First-principles data

We ran r²SCAN on KBiNb2O6 (P4mm) (remark: without LO-TO splitting) and found that its maximum zone-center phonon frequency (no LO-TO splitting) is 623 cm⁻¹.
Experimentally, BaO (Fm-3m) has a highest zone-centre phonon of 146 cm⁻¹ (infrared TO mode). When rock-salt barium monoxide is calculated with GGA-PBEsol (remark: doubtful: two programs disagree under PBEsol; without LO-TO splitting), the maximum zone-center phonon frequency (no LO-TO splitting) is 96 cm⁻¹.
Experimentally, LiAsF6 (R-3) has a highest zone-centre phonon of 712 cm⁻¹ (powder, infrared absorption). We ran GGA-PBEsol on lithium hexafluoroarsenate (No. 148) (remark: without LO-TO splitting) and found that its maximum zone-center phonon frequency (no LO-TO splitting) is 665 cm⁻¹.
We ran GGA-PBEsol on BaAu5Zn (I-4m2) (remark: without LO-TO splitting) and found that its maximum zone-center phonon frequency (no LO-TO splitting) is 161 cm⁻¹.